Calculated properties

## PbHfO3 in R3m, at 5 GPa
SCAN results
theoretical minimum direct energy gap: 3.309 eV
measured: PbHfO3 (perovskite, Pbam) at ambient pressure: band gap = 3.4 eV (optical measurement)

## SrBaF4 in R-3m
PET-MAD-S 1.6 (machine-learned potential) results
remark: without LO-TO splitting
highest-frequency Γ mode without LO–TO splitting: 305 cm⁻¹

## Rh2Co3Ni in C2/m
r2SCAN+rVV10 results
density of states within about 0.2 eV of the Fermi energy: 0.866 states/eV per atom
spin polarization near the Fermi level: -58.71 %
largest on-site spin moment: 2.090 Bohr magnetons

## Ba2LuAgO4 in No. 123
r2SCAN results
remark: doubtful: two programs disagree under PBEsol
wavenumber of the lowest-lying optical phonon at the Brillouin zone centre (negative if imaginary): 42.54 cm⁻¹

## SnGeSi6 in Pm
optPBE-vdW results
max. Γ phonon freq. (computed cell): 483.8 cm⁻¹
mixing enthalpy with respect to P2/m SnSi3 and P2/m GeSi3: 3.065 meV/atom

## Ni3ZnSi2 in No. 191
RPA@r2SCAN results
ΔH_f: -0.34 eV atom⁻¹

## WVN in No. 10
PBEsol results
ΔH_f: -0.60 eV atom⁻¹

## A15 Nb3Ir, (001)-plane biaxial strain: +1%
r2SCAN results
density: 11.29 g/cm3
average nearest-neighbor distance: 2.658 Å
shortest Nb–X distance (X in the first shell): 2.561 Å
first-shell Nb bond distance (max.): 3.177 Å
ε_zz (z normal to the (001) plane): -0.542 %
measured: unstrained Nb3Ir (Pm-3n): density = 11.52 g/cm³

## SrGa5 in No. 191
PBEsol results
density of states within about 0.2 eV of the Fermi energy: 0.412 states/eV per atom
Voigt–Reuss–Hill shear modulus: 20.09 GPa
Young's modulus E in the Hill approximation: 53.00 GPa
C11: 81.39 GPa
C12: 59.56 GPa
C13: 21.61 GPa

## In4GaNAs4 in No. 82
PBEsol results
ΔH_f: -0.14 eV atom⁻¹

## Sn2Ge2STe3 in R3m
r2SCAN results
wavenumber of the lowest-lying optical phonon at the Brillouin zone centre (negative if imaginary): 36.23 cm⁻¹

## BaO2 in No. 71
PBEsol results
wavenumber of the lowest-lying optical phonon at the Brillouin zone centre (negative if imaginary): 89.10 cm⁻¹

## K in Im-3m
AM05 results
density of states within about 0.2 eV of the Fermi energy: 0.754 states/eV per atom
average band velocity magnitude at E_F: 8.249 10⁵ m/s

## Pb5SnTe6 in P-3m1
GFN1-xTB (tight binding) results
C44: 120.2 GPa
isotropic Poisson ratio (VRH): 0.277
longitudinal acoustic velocity (polycrystalline average): 4.284 km s⁻¹
transverse acoustic velocity v_T in polycrystalline form: 2.377 km s⁻¹
Debye temperature from elastic constants: 255.7 K

## KNaYScSe4 in No. 10
AM05 results
remark: doubtful
electron band mass: 0.69 mₑ

## BSe in No. 166
r2SCAN+D3(BJ) results
remark: doubtful: the cell may not be fully relaxed
lattice constant c: 21.09 Å
density: 4.632 g/cm3

## ZrW2O8 in C2/m
LDA results
electron band mass: 0.79 mₑ

## Cd3Se2Te in No. 44
PBEsol results
theoretical bandgap energy: 0.38 eV

## ZrTi4MoN6 in No. 156
optPBE-vdW results
volume: 10.2 Å3/atom

## beta-WB, +0.5% [001] uniaxial strain
TM results
density of states within about 0.2 eV of the Fermi energy: 0.392 states/eV per atom
average band velocity magnitude at E_F: 6.684 10⁵ m/s
energy relative to the unstrained structure: 0.314 meV/atom
σ (uniaxial, tension positive): 2.097 GPa

## Ag3SbS2Te2 in No. 5
HISS results
theoretical bandgap energy: 1.25 eV

## ZnGa2ZrN4 in No. 82
SevenNet-0+D3(BJ) (machine-learned potential) results
ΔH_f: -0.71 eV atom⁻¹

## Cs2SrF4 in No. 139, P = 4 GPa
DSH results
theoretical minimum direct energy gap: 11.58 eV

## CuAl3P2Se2 in P-4m2, -1% biaxial strain in the (001) plane
PET-OMat-S+D3(BJ) (machine-learned potential) results
volume: 20.5 Å3/atom

## HfPd5 in No. 65
AM05 results
ΔH_f: -0.64 eV atom⁻¹

## ReMoS3Te in P3m1
r2SCAN+D3(BJ)-ATM results
density of states within about 0.2 eV of the Fermi energy: 0.398 states/eV per atom

## Rb3NbO4 in No. 139
TASK results
theoretical bandgap energy: 0.58 eV

## Ga2AlN2As in No. 156
HSE06 results
volume: 14.3 Å3/atom

## La2NiO2 in No. 139
r2SCAN+rVV10 results
volume: 20.0 Å3/atom

## CaZrO3 in No. 148
PBEsol+U results
electron band mass: 1.77 mₑ

## Hf3In2Al in No. 123
HSEsol results
volume: 20.0 Å3/atom

## Ca3Ga2As4 in No. 15
HSE06 results
electron band mass: 0.34 mₑ